Simulation summary

According to GGA-PBEsol, the (001) surface of CuNi$_{3}$Sn$_{2}$ [Immm] (6.4 Å thick) (remark: doubtful: it includes the strain energy of another functional's geometry) has a surface formation energy of 1.2 J/m^2.
According to PBE+D3(BJ), a 2D form of delta-GaSe [P6$_{3}$mc] (1-layer slab) has an average nearest-neighbor distance of 2.469 Å, a z$_{max}$ − z$_{min}$ of the atomic positions of 4.835 Å and a cell length a of 3.776 Å.
According to GFN1-xTB (tight binding), InGaAl4P6 [C222, No. 21] has a G$_{H}$ of 34.61 GPa, a Young's modulus (Voigt–Reuss–Hill average) of 89.25 GPa, a highest phonon frequency at q = 0 for the cell used in the calculation of 385.6 cm^-1, a mixing energy relative to GaAl$_{2}$P$_{3}$ and InAl$_{2}$P$_{3}$ in the I-4m2 structure of -18.37 meV/atom, a ν (Hill average) of 0.289 and a Vickers hardness predicted by an empirical model of 5.225 GPa.
As measured, NaH (Fm-3m) has a volume of 14.53 Å³/atom (diffraction). At the r²SCAN level, rock-salt NaH shows a V/N of 14 Å^3/atom.